Simulation summary

| Formula | Space group | lab value | Functional | Remark | Result |
|---|---|---|---|---|---|
| Nb2Cr3C4 | No. 166 | - | r²SCAN | the magnetic order is undecided | magnetic moment 0.2 μB per atom |
| Y3CuO5 | No. 11 | - | r²SCAN | - | theoretical band gap 2.6 eV |
| LiCuPO4 | Pnma | - | HSE06 | - | largest atomic moment 0.80 μB; magnetisation 0.00 T; lead of parallel spins over the best other order -5 meV per magnetic atom |
| YZrIrO6 | No. 14 | - | r²SCAN | - | magnetic moment 0.0 μB per atom |
| V4InSn7 | Amm2 | - | r²SCAN | - | magnetic moment 0.0 μB per atom |
| Bi2CoMnO6 | No. 15 | - | r2SCAN+U | - | bulk modulus 131 GPa |
| NaSbTe2 | R-3m | NaSbTe2 (alloy, Fm-3m): band gap = 0.47 eV | G0W0 with spin-orbit coupling | - | theoretical band gap 1.1 eV |
| SrInRhO4 | No. 2 | - | r²SCAN | - | theoretical band gap 2.1 eV |
| SiTe2Se2 | P1 | - | r2SCAN+rVV10 | - | volume 30 Å³ per atom |
| ZnNiSb2O5 | P1 | - | r2SCAN+U+rVV10 | - | density 5.70 g/cm³; energy above competing phases 105 meV/atom |
| Cr2SnO5 | C2/c | - | r2SCAN+U+rVV10 | - | density 5.83 g/cm³; energy above competing phases 77 meV/atom |
| Y2CdS4 | I-4m2 | Y2CdS4 (spinel, Fd-3m): density = 3.94 g/cm³ (X-ray density) | r²SCAN | - | density 4.30 g/cm³; energy above competing phases 52 meV/atom; cohesive energy 4.92 eV/atom |